Computed values

DFT-PBE predicts that MgTl3 in P6_3/mmc, hexagonal (uniaxially strained by -3% along [11-20]) has a mean atomic volume of 29 Å³ per atom.
DFT-PBEsol gives AlInO6Sc2 in R3, rhombohedral (remark: doubtful: it includes the strain energy of another functional's geometry) a formation enthalpy of -2.9 eV per atom.
MACE-MPA-0 (machine-learned potential) predicts that NbAl5 in R-3c has a mean atomic volume of 16 Å³ per atom.
PET-MAD-S 1.6 (machine-learned potential) predicts that Ge5Sn3 in Pmm2 has a mean atomic volume of 27 Å³ per atom.
DFT (LDA) gives Zn3SSeTe in P3m1 a formation enthalpy of -0.5 eV per atom.
MACE-MPA-0 (machine-learned potential) gives C3NTa4 in Fmm2, orthorhombic ([100]–[010] shear strain: +3.38%) an E_strain of 1.660 meV/atom and a σ_shear of 1.395 GPa.
PBE+D3(BJ) gives MoReS4 in P-6m2 a mean atomic volume of 17 Å³ per atom.
rigid-ion Morse (force field) gives TiSiO4 in C2 (+0.5% biaxial strain in the (100) plane) a mean atomic volume of 18 Å³ per atom.
DFT (LDA) gives MgO2Zn in P3m1, trigonal a density of 4.407 g/cm³, a mean distance to the closest neighbouring atom of 1.951 angstrom, a length of lattice vector a of 3.232 angstrom, a cell length c of 5.069 angstrom and a minimum distance from Zn to any other atom of 1.958 angstrom.
RPBE predicts that HfZrO4 in Pban has an energy per atom referenced to the P4/nbm structure of -14.54 meV/atom.
CHGNet 0.3.0 (machine-learned potential) gives GeSi2O6 in C222 a mean atomic volume of 15 Å³ per atom.
GFN1-xTB (tight binding) predicts that rutile O2Ru has a mean atomic volume of 11 Å³ per atom. When it is measured, the volume is 10.45 Å³/atom (diffraction).